DFT results

Calculations on Mn3Co4Pd (P-4m2) with PET-OMat-S (machine-learned potential) yield a volume of 12 Å³/atom. With PET-MAD-S 1.6+D3(BJ) (machine-learned potential), we obtain for RuO₄ (No. 15) (+1% (001) biaxial strain) a volume of 15 Å³/atom. Calculations on CuCoTi (No. 107) with EAM (force field) (remark: doubtful: it relaxed to a cell whose proportions differ from the given one's by over 8%) yield a volume of 13 Å³/atom. With SevenNet-l3i5 (machine-learned potential), we obtain for Ni₃N (No. 182) a volume of 10 Å³/atom. Calculations on reidite (ZrSiO₄) (No. 88) (at 16 GPa) with rigid-ion Morse (force field) yield a volume of 9 Å³/atom. Experimentally, ZrSiO4 (I41/a) at ambient pressure has a volume of 10.09 Å³/atom (diffraction). Calculations on InRu₂Ta (No. 225) with DFT-LDA yield a volume of 15 Å³/atom. Calculations on MoSi2-type Au2Al (I4/mmm) with DFT-LDA yield a volume of 16 Å³/atom. Calculations on C10H12N2O8S2 (P-1) (+2% biaxial strain in the (001) plane) with r2SCAN+D3(BJ) yield a volume of 10 Å³/atom. Experiment gives unstrained C10H12N2O8S2 (P-1) a volume of 10.53 Å³/atom (diffraction). With DFT-LDA, we obtain for C8H10N2O3 (Cc) (at 4 GPa) a volume of 7 Å³/atom. In the lab, C8H10N2O3 (Cc) at ambient pressure shows a volume of 10.17 Å³/atom (223 K, diffraction). With HSE06 hybrid DFT, we obtain for HfNbMnFe (F-43m) a volume of 15 Å³/atom. With rMS-RPBEl, we obtain for FeP (No. 139) a volume of 13 Å³/atom. In experiments on FeP (Pna21), the volume is 11.65 Å³/atom (diffraction). Calculations on WInLaO₆ (No. 149) with HSE06 hybrid DFT yield a volume of 14 Å³/atom. With HSE06 hybrid DFT, we obtain for Cd₂Mg₂Cs₄Sb₃As (No. 42) (at 1.5 GPa) a volume of 33 Å³/atom. With HSE06 hybrid DFT, we obtain for TiS (No. 187) a volume of 14 Å³/atom. When TiS (R-3m) is measured, the volume is 14.86 Å³/atom (diffraction). Calculations on Zn₂Hg₃Mg₂Te₇ (No. 160) with r2SCAN meta-GGA yield a volume of 33 Å³/atom. With rev-vdW-DF2, we obtain for NiSb₄Te₇ (No. 164) a volume of 30 Å³/atom. With GAM, we obtain for Ti₆SiGe₅ (No. 5) a volume of 15 Å³/atom. Calculations on WTaN₂ (No. 187) (-3.6% (0001) biaxial strain) with DFT-LDA yield a volume of 10 Å³/atom. Calculations on Cr₇Se₈ (No. 12) with DFT (PBEsol) yield a volume of 18 Å³/atom. As measured, Cr7Se8 (C2/m) has a volume of 18.64 Å³/atom (diffraction). With r2SCAN meta-GGA, we obtain for Pb₃Pt₂Se₃Te₂ (No. 166) a volume of 26 Å³/atom. With r2SCAN meta-GGA, we obtain for Sn₈AuAg (No. 21) a volume of 26 Å³/atom. Calculations on CdMgGe₂As₄ (No. 1) with HSE06 hybrid DFT yield a volume of 25 Å³/atom. Calculations on Ag3TlZrS4 (P-43m) (-0.5% biaxial strain in the (001) plane) with SevenNet-l3i5 (machine-learned potential) yield a volume of 28 Å³/atom. Calculations on AuPTe (Cm) (-2.4% uniaxial strain along [010]) with DFT (PBEsol) yield a volume of 22 Å³/atom.